DFT results

crystal	space group	case	method	theoretical E_g^dir [eV]	measured
ScAlN2	R-3m	-	DFT-LDA	2.457	-
W2MoO9	Cmmm	-	DFT (PBEsol)	0.929	-
Pb2SeTe	P-4m2	-	rev-vdW-DF2	0.725	PbSe0.5Te0.5 (alloy, Fm-3m): band gap = 0.3 eV (300 K, optical gap)
W4Se7Te	P3m1	under biaxial strain of +3% in the (0001) plane	PBE+D3(BJ)	0.814	-